Zn₃La₂ in P-3m1 by PBEsol (remark: doubtful) => bare c-axis plasma frequency ωp,c 4.120 eV
Nb₂B in R3m by PBEsol (remark: doubtful) => bare c-axis plasma frequency ωp,c 1.773 eV, c-axis resistivity–mean free path product 38.51 10⁻¹⁶ Ω m²
Zr₂ScAg in Pmm2 by PBEsol => bare c-axis plasma frequency ωp,c 3.256 eV, orientation-averaged ρλ product 12.56 10⁻¹⁶ Ω m², in-plane ρλ product 11.34 10⁻¹⁶ Ω m², c-axis resistivity–mean free path product 16.01 10⁻¹⁶ Ω m², Poisson's ratio (Hill) 0.321, speed of sound (longitudinal, polycrystalline) 4.595 km s⁻¹
ZnRu₃ in I4/mmm by PBEsol (remark: doubtful) => bare c-axis plasma frequency ωp,c 3.752 eV
Cu₂MoTi in Imm2 by PBEsol => bare c-axis plasma frequency ωp,c 3.936 eV, orientation-averaged ρλ product 10.74 10⁻¹⁶ Ω m², in-plane ρλ product 13.05 10⁻¹⁶ Ω m², c-axis resistivity–mean free path product 7.933 10⁻¹⁶ Ω m², Poisson's ratio (Hill) 0.397
Ti3Pd2Zn in P4mm by PBEsol => bare c-axis plasma frequency ωp,c 2.520 eV, orientation-averaged ρλ product 14.86 10⁻¹⁶ Ω m², in-plane ρλ product 12.65 10⁻¹⁶ Ω m², c-axis resistivity–mean free path product 22.83 10⁻¹⁶ Ω m², Poisson's ratio (Hill) 0.358, speed of sound (longitudinal, polycrystalline) 5.244 km s⁻¹
NaSrBa₂ in P4mm by PBEsol => bare c-axis plasma frequency ωp,c 1.659 eV, orientation-averaged ρλ product 30.54 10⁻¹⁶ Ω m², in-plane ρλ product 25.68 10⁻¹⁶ Ω m², c-axis resistivity–mean free path product 49.12 10⁻¹⁶ Ω m², Poisson's ratio (Hill) 0.289, speed of sound (longitudinal, polycrystalline) 2.258 km s⁻¹
NiPdBaSi in R3m, with the lattice vectors of BaPdNiGa by r2SCAN (remark: doubtful) => bare c-axis plasma frequency ωp,c 1.313 eV
Hf2NbRu2Cu in P4mm by r2SCAN (remark: doubtful) => bare c-axis plasma frequency ωp,c 2.218 eV, c-axis resistivity–mean free path product 55.44 10⁻¹⁶ Ω m²
BaZnGe3 in I4mm by r2SCAN (remark: doubtful) => bare c-axis plasma frequency ωp,c 1.950 eV, c-axis resistivity–mean free path product 80.57 10⁻¹⁶ Ω m²
CuScY in I4mm, with the lattice vectors of YScAg by PBEsol (remark: doubtful: two programs disagree under PBEsol) => bare c-axis plasma frequency ωp,c 1.843 eV, in-plane ρλ product 12.12 10⁻¹⁶ Ω m², c-axis resistivity–mean free path product 24.12 10⁻¹⁶ Ω m²
W₃V in P4/mmm by PBEsol => bare c-axis plasma frequency ωp,c 6.853 eV, orientation-averaged ρλ product 9.724 10⁻¹⁶ Ω m², in-plane ρλ product 9.902 10⁻¹⁶ Ω m², c-axis resistivity–mean free path product 9.385 10⁻¹⁶ Ω m², ΔE (vs. Fm-3m phase) 11.11 meV/atom, Poisson's ratio (Hill) 0.304
NiBaGe in P4/nmm, with the lattice vectors of CaNiGe by r2SCAN (remark: doubtful) => bare c-axis plasma frequency ωp,c 2.751 eV
CoPdO₂ delafossite by r2SCAN (remark: doubtful: two programs disagree under PBEsol) => bare c-axis plasma frequency ωp,c 0.266 eV, c-axis resistivity–mean free path product 4640 10⁻¹⁶ Ω m² [experimental value: plasma energy 0.285 eV (single crystal, along c, 295 K, polarized reflectance)]
PdRh₂Ti₃ in P4/mmm by PBEsol => bare c-axis plasma frequency ωp,c 4.120 eV, orientation-averaged ρλ product 7.510 10⁻¹⁶ Ω m², in-plane ρλ product 7.014 10⁻¹⁶ Ω m², c-axis resistivity–mean free path product 8.746 10⁻¹⁶ Ω m², Poisson's ratio (Hill) 0.384, speed of sound (longitudinal, polycrystalline) 5.486 km s⁻¹
GaHf₂Sb₃ in P-4m2, with the lattice vectors of Hf₂SnSb₃ by r2SCAN (remark: doubtful) => bare c-axis plasma frequency ωp,c 2.264 eV, c-axis resistivity–mean free path product 55.42 10⁻¹⁶ Ω m²